Calculated properties

With r²SCAN, we obtain for sylvanite (AuAgTe4) ([010] axis strained uniaxially by +1.5%) a cell length a of 8.969 angstrom, a unit cell dimension b of 4.687 angstrom, a cell length c of 10.21 angstrom, a density of 7.598 g cm⁻³, a mean nearest-neighbor separation of 2.710 angstrom and a shortest Te–neighbor distance in the first coordination shell of 2.686 angstrom. Experiment gives AuAgTe4 (P2/c) b = 4.478 Å (X-ray structure refinement, on the paper's own axes). Experiment gives unstrained AuAgTe4 (sylvanite, P2/c) a density of 8.2 g/cm³. Calculations on AgCu4Al5 (C2/m) with PBE yield a cell length a of 12.35 angstrom, a unit cell dimension b of 4.115 angstrom, a cell length c of 7.103 angstrom, a density of 5.533 g cm⁻³, a mean nearest-neighbor separation of 2.506 angstrom and an angle β between the conventional lattice vectors a and c of 124.3 degrees. With r²SCAN, we obtain for In2PSb (P-4m2) a cell length a of 4.399 angstrom, a cell length c of 6.247 angstrom, a density of 5.253 g cm⁻³ and a mean nearest-neighbor separation of 2.656 angstrom. Calculations on NiAuAg6In4 (Cm) with PBEsol yield a cell length a of 10.07 angstrom, a unit cell dimension b of 9.557 angstrom, a cell length c of 5.069 angstrom, a density of 10.67 g cm⁻³, a mean nearest-neighbor separation of 2.814 angstrom and an angle β between the conventional lattice vectors a and c of 119.6 degrees. With PBE+U, we obtain for Sr2CoF6 (Cmce) a cell length a of 16.85 angstrom, a unit cell dimension b of 5.779 angstrom and a cell length c of 5.775 angstrom. With PBE, we obtain for ScInN2 (R-3m) a cell length a of 3.280 angstrom, a cell length c of 15.74 angstrom, a density of 6.379 g cm⁻³ and a mean nearest-neighbor separation of 2.284 angstrom. Calculations on SnSiO4 (P2_1/c) ([100] axis strained uniaxially by -1%) with PBEsol yield a cell length a of 5.224 angstrom, a unit cell dimension b of 4.571 angstrom, a cell length c of 5.276 angstrom, a density of 5.952 g cm⁻³, a mean nearest-neighbor separation of 1.820 angstrom and a shortest Si–neighbor distance in the first coordination shell of 1.739 angstrom. Calculations on GeVCSn (R3m) with rev-vdW-DF2 yield a cell length a of 3.142 angstrom, a cell length c of 25.13 angstrom, a density of 5.897 g cm⁻³, a mean nearest-neighbor separation of 2.190 angstrom, a shortest Sn–neighbor distance in the first coordination shell of 2.367 angstrom and a first-shell Sn bond distance (max.) of 2.367 angstrom. With r²SCAN, we obtain for Ga3PSb2 (Imm2) (-1.2% biaxial strain in the (010) plane) a cell length a of 4.127 angstrom, a unit cell dimension b of 12.60 angstrom, a cell length c of 5.822 angstrom, a density of 5.307 g cm⁻³, a mean nearest-neighbor separation of 2.450 angstrom and a shortest Ga–neighbor distance in the first coordination shell of 2.358 angstrom. With rev-vdW-DF2, we obtain for InB7N8 (Amm2) a cell length a of 2.595 angstrom, a unit cell dimension b of 13.15 angstrom, a cell length c of 9.367 angstrom, a density of 3.143 g cm⁻³ and a mean nearest-neighbor separation of 1.481 angstrom. With PBEsol, we obtain for In2AuGaP4 (Pmm2) a cell length a of 4.030 angstrom, a unit cell dimension b of 8.202 angstrom, a cell length c of 5.511 angstrom, a density of 5.653 g cm⁻³, a mean nearest-neighbor separation of 2.405 angstrom and a shortest Ga–neighbor distance in the first coordination shell of 2.352 angstrom. With PBE, we obtain for SiO2 (P6_222) a cell length a of 5.131 angstrom, a cell length c of 5.613 angstrom, a density of 2.339 g cm⁻³ and a mean nearest-neighbor separation of 1.632 angstrom. In the lab, it shows a = 5.02, c = 5.48 Å (β-quartz, single crystal, high-temperature phase, stable above 573 C) and a density of 2.533 g/cm³ (β-quartz). With PBE, we obtain for MgMnOSe (Pm) (-1% (010) biaxial strain) a cell length a of 6.207 angstrom, a unit cell dimension b of 3.341 angstrom, a cell length c of 6.405 angstrom, a density of 4.766 g cm⁻³, a mean nearest-neighbor separation of 2.256 angstrom and a shortest Mg–neighbor distance in the first coordination shell of 2.128 angstrom. Calculations on TiVC2 (P4/mmm) with PBEsol yield a cell length a of 2.973 angstrom, a cell length c of 4.195 angstrom, a density of 5.500 g cm⁻³ and a mean nearest-neighbor separation of 2.097 angstrom. Calculations on AlGa3O6 (Cm) (-0.75% (001) biaxial strain) with PBEsol yield a cell length a of 12.06 angstrom, a unit cell dimension b of 2.984 angstrom, a cell length c of 5.800 angstrom, a density of 5.445 g cm⁻³, a mean nearest-neighbor separation of 1.853 angstrom and a shortest O–neighbor distance in the first coordination shell of 1.832 angstrom. With PBE, we obtain for In3GaO6 (R3) a cell length a of 5.455 angstrom, a cell length c of 14.45 angstrom, a density of 6.827 g cm⁻³, a mean nearest-neighbor separation of 2.077 angstrom, a shortest O–neighbor distance in the first coordination shell of 1.997 angstrom and a first-shell O bond distance (max.) of 2.311 angstrom. With PBE, we obtain for CaMnN2 (P6_3/mmc) (+0.5% (11-20) biaxial strain) a cell length a of 3.091 angstrom, a cell length c of 10.68 angstrom, a density of 4.642 g cm⁻³, a mean nearest-neighbor separation of 2.149 angstrom, a shortest Mn–neighbor distance in the first coordination shell of 2.062 angstrom and a first-shell Mn bond distance (max.) of 2.071 angstrom. Calculations on HfN (P6_3/mmc) with r²SCAN yield a cell length a of 3.134 angstrom, a cell length c of 5.411 angstrom, a density of 13.89 g cm⁻³ and a mean nearest-neighbor separation of 2.259 angstrom. In experiments on HfN (Fm-3m), the density is 13.8 g/cm³. Calculations on LaCuNCl (R3m) (at 6 GPa) with PBE yield a cell length a of 3.879 angstrom, a cell length c of 19.86 angstrom, a density of 4.850 g cm⁻³, a mean nearest-neighbor separation of 2.013 angstrom, a shortest La–neighbor distance in the first coordination shell of 2.339 angstrom and a first-shell La bond distance (max.) of 2.339 angstrom. Calculations on Ca3GeS (Imma) ([010] axis strained uniaxially by -1.5%) with r²SCAN yield a cell length a of 7.295 angstrom, a unit cell dimension b of 10.58 angstrom, a cell length c of 7.302 angstrom, a density of 2.651 g cm⁻³, a mean nearest-neighbor separation of 2.765 angstrom and a shortest Ca–neighbor distance in the first coordination shell of 2.702 angstrom. With PBEsol, we obtain for AuFeTe2 (Cm) a cell length a of 7.280 angstrom, a unit cell dimension b of 4.304 angstrom, a cell length c of 7.236 angstrom, a density of 7.837 g cm⁻³, a mean nearest-neighbor separation of 2.536 angstrom and an angle β between the conventional lattice vectors a and c of 108.3 degrees. With r²SCAN, we obtain for VTi3Si2Ge2 (Pm) a cell length a of 4.984 angstrom, a unit cell dimension b of 3.659 angstrom, a cell length c of 6.548 angstrom, a density of 5.506 g cm⁻³, a mean nearest-neighbor separation of 2.495 angstrom and an angle β between the conventional lattice vectors a and c of 90.55 degrees. Calculations on Ba2RuSnO6 (Fm-3m) (6 GPa) with r²SCAN yield a cell length a of 8.070 angstrom, a density of 7.462 g cm⁻³, a mean nearest-neighbor separation of 2.172 angstrom and a mean distance between the ruthenium site and the 6 closest atoms of 1.996 angstrom. Calculations on IrPtSi2 (Pmn21) (-0.5% uniaxial strain along [100]) with r²SCAN yield a cell length a of 3.528 angstrom, a unit cell dimension b of 5.450 angstrom, a cell length c of 6.059 angstrom, a density of 12.64 g cm⁻³, a mean nearest-neighbor separation of 2.398 angstrom and a shortest Pt–neighbor distance in the first coordination shell of 2.399 angstrom. Calculations on Ru2GeSi (P2_1) with PBE yield a cell length a of 4.807 angstrom, a unit cell dimension b of 4.816 angstrom, a cell length c of 4.824 angstrom, a density of 9.006 g cm⁻³, a mean nearest-neighbor separation of 2.432 angstrom and an angle β between the conventional lattice vectors a and c of 90.96 degrees. Calculations on KLaTi2O6 (Amm2) (4 GPa) with PBE yield a cell length a of 7.841 angstrom, a unit cell dimension b of 5.522 angstrom, a cell length c of 5.522 angstrom, a density of 5.136 g cm⁻³, a mean nearest-neighbor separation of 2.092 angstrom and a shortest O–neighbor distance in the first coordination shell of 1.907 angstrom. With PBE, we obtain for kesterite Cu2HgSnSe4 a cell length a of 5.881 angstrom, a cell length c of 11.86 angstrom, a density of 6.173 g cm⁻³, a mean nearest-neighbor separation of 2.495 angstrom, a shortest Cu–neighbor distance in the first coordination shell of 2.431 angstrom and a first-shell Cu bond distance (max.) of 2.453 angstrom. Experimentally, Cu2HgSnSe4 (tetragonal, I-42m) has a density of 6.45 g/cm³ (experimental density). With PBE, we obtain for NaLaRu2O6 (Amm2) (+1% (001) biaxial strain) a cell length a of 7.479 angstrom, a unit cell dimension b of 3.264 angstrom, a cell length c of 9.894 angstrom, a density of 6.326 g cm⁻³, a mean nearest-neighbor separation of 2.094 angstrom and a shortest O–neighbor distance in the first coordination shell of 1.877 angstrom. With PBEsol, we obtain for Fe6SnGe2Si3 (P3m1) a cell length a of 4.985 angstrom, a cell length c of 7.554 angstrom, a density of 6.979 g cm⁻³, a mean nearest-neighbor separation of 2.380 angstrom, a shortest Fe–neighbor distance in the first coordination shell of 2.344 angstrom and a first-shell Fe bond distance (max.) of 2.511 angstrom. Calculations on Ni4Bi3Sb (P-6m2) with PBEsol yield a cell length a of 4.047 angstrom, a cell length c of 10.35 angstrom, a density of 11.12 g cm⁻³ and a mean nearest-neighbor separation of 2.607 angstrom. Calculations on akimotoite (MgSiO3) (R-3) (-2% biaxial strain in the (0001) plane) with PBE yield a cell length a of 4.700 angstrom, a cell length c of 13.85 angstrom, a density of 3.773 g cm⁻³, a mean nearest-neighbor separation of 1.816 angstrom, a shortest Si–neighbor distance in the first coordination shell of 1.772 angstrom and a first-shell Si bond distance (max.) of 1.834 angstrom. As measured, unstrained MgSiO3 (ilmenite, R-3) has a = 4.72, c = 13.52 Å and a density of 3.82 g/cm³ (single crystal). Calculations on CoNiSi4 (P4/mmm) (+1% biaxial strain in the (001) plane) with PBE yield a cell length a of 3.859 angstrom, a cell length c of 5.315 angstrom, a density of 4.825 g cm⁻³, a mean nearest-neighbor separation of 2.336 angstrom, a shortest Co–neighbor distance in the first coordination shell of 2.332 angstrom and a first-shell Co bond distance (max.) of 2.332 angstrom.